Computed values

DFT-HSE06 run on tetragonal CuAuCdSiTe4 (space group I-4) finished: calculated band gap = 0.89 eV
M06 run on gamma-silicon nitride finished: calculated band gap = 5.74 eV [experiment: band gap 5.05 eV]